Calculated properties

r²SCAN+rVV10 gives 2H-MoTe$_{2}$ a lattice parameter a of 3.546 Å and a c-axis lattice parameter of 14.21 Å. Measurements on MoTe2 (P63/mmc) find a = 3.52, c = 13.91 Å (single crystal, 100 K, single-crystal X-ray diffraction). PBEsol gives monoclinic intermetallic MoReNi$_{4}$ [C2/m] a near-Fermi-level density of states (DOS, window half-width ≈ 0.2 eV) of 0.670 states/eV per atom. PET-OMAD-S (machine-learned potential) gives the (10-10) surface of Mg5In [P-62m] (14.4 Å film) a γ$_{surf}$ of 0.73 J m⁻². HSE06@PBE gives the (11-20) surface of Cd2ZnTe3 [P3m1] (6.9 Å film) a calculated min. direct gap of 2.199 eV. PBE+D3(BJ) gives a sheet of rhombohedral BiSbSeTe$_{2}$ [R3m] (1 ML) (remark: doubtful) an E$_{vac}$ − E$_{CBM}$ of 4.40 eV. PET-OMat-S (machine-learned potential) predicts that tetragonal intermetallic TaNbRu$_{2}$ [P4/mmm] has a ΔH$_{f}$ of -0.26 eV atom⁻¹. PET-OMat-S (machine-learned potential) gives the (10$\bar{1}$0) face of hexagonal intermetallic ZrNiAl [P$\bar{6}$2m] (d$_{slab}$ = 17.7 Å) a γ$_{surf}$ of 1.96 J m⁻². PBE predicts that the (11$\bar{2}$0) face of trigonal intermetallic PtNiAl$_{3}$ [P3m1] (d$_{slab}$ = 6.2 Å) has a γ$_{surf}$ of 1.48 J m⁻².